Simulation summary

According to HSE06+D3(BJ), Te2SbAsCl2 [Cm] has a formation energy of -0.4 eV per atom. At the GAM level, LuOH [R-3m] shows a shear modulus (Hill average) of 49.20 GPa, a Young's modulus (Hill average) of 128.9 GPa, an elastic constant C11 of 202.7 GPa, an elastic constant C12 of 90.77 GPa and an elastic constant C13 of 69.85 GPa. According to LAK, ZrRh8 [I4/mmm] (remark: doubtful: it includes the strain energy of another functional's geometry) has a formation energy of -0.2 eV per atom. According to HSE06, In3GaAl2As6 [Cm] (-1.2% (001) biaxial strain) has an onset of strong absorption (10 per μm) of 2.601 eV, a reflectance at 589 nm of 30.11 %, a refractive index at 589 nm of 3.421, an extinction coefficient at 589 nm of 0.187, a refractive index at 193 nm of 1.865 and an extinction coefficient at 193 nm of 2.618. According to SevenNet-l3i5 (machine-learned potential), Sn3Zn3Se5Te [P3m1] (remark: without LO-TO splitting) has a highest zone-center phonon frequency of 198 cm⁻¹. At the HSE06 level, Co3Al [P4/mmm] shows a calculated band gap of 0.0 eV. At the mBEEF level, Au2ClF3 [C2] (C2-type order, 38% pairs of dissimilar atoms) (remark: doubtful: it includes the strain energy of another functional's geometry) shows an energy relative to the C2 order with 50% unlike pairs of -19.17 meV/atom. According to r2SCAN, Ti6Cd2C [Fm-3m] has a volume of 16 Å³ per atom. At the DD-RSH-CAM level, hydrogen chloride [Pnma] (P = 1.5 GPa) shows a calculated smallest direct gap of 9.402 eV. According to PET-OMat-S (machine-learned potential), Ca2Ni3PdGe2P2 [C2] has a bulk modulus of 97 GPa. According to HSE12s, Cu2TeI6 [R-3] has a calculated band gap of 2.2 eV. According to PET-OMat-S (machine-learned potential), Mn2PtPdNi2 [P4/mmm] has an elastic constant C44 of 90.87 GPa, a Poisson's ratio (Hill average) of 0.342, a longitudinal speed of sound in a polycrystal of 4.775 km/s, a transverse speed of sound in a polycrystal of 2.341 km/s and an elastic Debye temperature of 329.0 K. At the SCAN level, TaTi [P4/nmm] ((100) in-plane biaxial strain of +3%, no out-of-plane cell relaxation) shows a density of states within about 0.2 eV of the Fermi level of 1.769 states/eV per atom, a mean Fermi velocity of 3.200 10⁵ m/s, an energy relative to the unstrained cell of 26.14 meV/atom and a mean in-plane stress, positive in tension of 8.266 GPa. According to r2SCAN, Nb3Ru5Ni4 [Pmmm] (-1% biaxial strain in the (100) plane) has a volume of 13 Å³ per atom. At the mBEEF level, Ag2InAsS4 [Aem2] (remark: doubtful: it includes the strain energy of another functional's geometry) shows an energy relative to the I-4 order of -40.36 meV/atom. At the r2SCAN level, lead hafnate [P21/m] (lattice parameters set to PbTiO3 values) shows a calculated smallest direct gap of 2.801 eV. As measured, unstrained PbHfO3 (perovskite, Pbam) has a band gap of 3.4 eV (optical measurement).